Simulation summary

Formula & Symmetry & System & Method & Remark & Result & experimental value \\
\hline
AgCo2Sn4 & R-3m & - & LDA & doubtful & density of electronic states g(E) within roughly 0.2 eV on either side of the Fermi level 0.557 states/eV per atom & - \\
Ca$_{3}$SiO & #74 & -0.5% uniaxial strain along [010] & SOGGA & - & computed E$_{g}$ 0.0 eV & unstrained Ca3SiO (Imma): band gap = 0.87 eV (powder, diffuse reflectance) \\
Cd$_{3}$P$_{2}$O$_{8}$ & #2 & on the lattice of Cu3P2O8 & LDA & doubtful: a control may not isolate what it is meant to, or may not be quite as described & computed E$_{g}$ 2.6 eV & - \\
W$_{2}$RhNi$_{8}$ & #12 & - & MACE-MPA-0 (machine-learned potential) & - & K$_{0}$ 227 GPa & - \\
NaLaTi2O6 & P4/mmm & - & MACE-MPA-0 (machine-learned potential) & - & frequency of the lowest Γ-point optical mode (negative values denote imaginary frequencies) -40.22 cm-1 & - \\
kyanite (Al$_{2}$SiO$_{5}$) & - & +3% uniaxial strain along [010] & r2SCAN & - & effective mass of electrons 0.41 m_0 & - \\
La$_{2}$FeAlO$_{6}$ & #12 & +1% biaxial strain in the (001) plane & MACE-MPA-0 (machine-learned potential) & - & energy relative to the unstrained structure 2.238 meV per atom; half-trace of the in-plane stress tensor (compression negative) 2.992 GPa & - \\
ScCr$_{2}$AlO$_{6}$ & #146 & - & WC & doubtful: it includes the strain energy of another functional's geometry & formation energy -2.8 eV atom⁻¹ & - \\
TiCoIrAl & P4222 & - & PBEsol & - & formation energy -0.7 eV atom⁻¹ & - \\
scheelite SrWO4 & I41/a & +1.5% uniaxial strain along [110] & optB88-vdW & - & energy relative to the unstrained structure 1.068 meV per atom; tension-positive uniaxial stress 1.481 GPa & - \\
In4C3 & R-3m & - & r2SCAN & - & mass density 6.910 g/cm3; average nearest-neighbor distance 2.235 Å; cell length a 3.749 Å; unit-cell parameter c 29.34 Å; avg. NN distance at the In site (4 neighbors) 2.356 Å & - \\
Li$_{2}$MgCdBi$_{2}$ & #115 & - & HSE06 & - & effective mass of electrons 0.02 m_0 & - \\
sodium trichlorostannate & #1 & on the lattice of AgSnCl3 & DD-r²SCANH & - & computed E$_{g}$ 4.9 eV & - \\
Ba$_{2}$Cu$_{3}$O$_{5}$ & #65 & - & r2SCAN & - & density of electronic states g(E) within roughly 0.2 eV on either side of the Fermi level 0.326 states/eV per atom & - \\
Hf$_{2}$Rh & #139 & - & SevenNet-0 (machine-learned potential) & - & Voigt–Reuss–Hill shear modulus 21.70 GPa; aggregate Young's modulus Y (VRH) 62.23 GPa; elastic tensor component C$_{11}$ 189.6 GPa; elastic tensor component C$_{12}$ 149.6 GPa; elastic tensor component C$_{13}$ 134.3 GPa; elastic tensor component C$_{33}$ 200.7 GPa & - \\
Cu$_{3}$SbTe$_{4}$ & #25 & Amm2 order & HSE06 & - & computed E$_{g}$ 0.0 eV & - \\